DFT results

Cr1 Li8 O6 [No. 148] was studied in PBE+U, where its total magnetic moment per atom equals 0.13 Bohr magnetons per atom.

Co2 Ir1 Ni1 [No. 11] was studied in vdW-DF, where its total magnetic moment per atom equals 0.97 Bohr magnetons per atom.

HgCr2S4 [Fd-3m] was studied in PBE, where its total magnetic moment per atom equals 0.86 Bohr magnetons per atom. In experiments on HgCr2S4 (Fd-3m), the saturation moment per atom is 0.8571 μB (2 K, SQUID magnetometry).

Within PBEsol, Fe1 Pt1 [No. 221] (remark: not the ground state) is found to have a total magnetic moment per atom of 1.71 Bohr magnetons per atom. As measured, Fe1 Pt1 (P4/mmm) has a saturation moment per atom of 1.7 μB (magnetization).